Computed values

L12 FeNi3
functional: GGA-PBE
magnetization M: 1.19 μB/atom
experiment: saturation moment per atom 1.22 μB (single crystal, 300 K, atomically ordered, volume magnetization)

orthorhombic O8ScTa2V (Imm2, #44)
functional: SCAN
magnetization M: 0.17 μB/atom

InTiAs2 (P3m1), (11-20) surface, 8.4 Å film
functional: GGA-PBE
magnetization M: 0.06 μB/atom

hexagonal manganese antimonide (P6_3/mmc, #194)
functional: GGA-PBEsol
magnetization M: 1.43 μB/atom
experiment: net moment 1.8 μB/atom

(10-10)-oriented hexagonal iron palladium surface (P6_3/mmc, #194), 9.3 Å thick film
functional: GGA-PBEsol
magnetization M: 1.62 μB/atom

(10-10)-oriented rhombohedral FePt surface (R-3m, #166), 4.7 Å thick film
functional: GGA-PBEsol
magnetization M: 1.72 μB/atom

tetragonal O6RuSr2Zr (I4/m, #87)
functional: LAK
magnetization M: 0.20 μB/atom

B2 NiMn (Pm-3m), (110) surface, 16.3 Å film
functional: GGA-PBEsol
magnetization M: 2.16 μB/atom

L10 NiFe (P4/mmm), (110) surface, 5.3 Å film
functional: GGA-PBE
magnetization M: 1.78 μB/atom

trigonal ferric chloride (P312, #149), two-dimensional structure, layer count 1
functional: GGA-PBEsol
magnetization M: 1.25 μB/atom

(110)-oriented cubic CoFe surface (Pm-3m, #221), 5.9 Å thick film
functional: GGA-PBE
magnetization M: 2.24 μB/atom

MnNi3, (111) film, about 8 Å thick, with Co for the outermost Ni
functional: WC
magnetization M: 1.65 μB/atom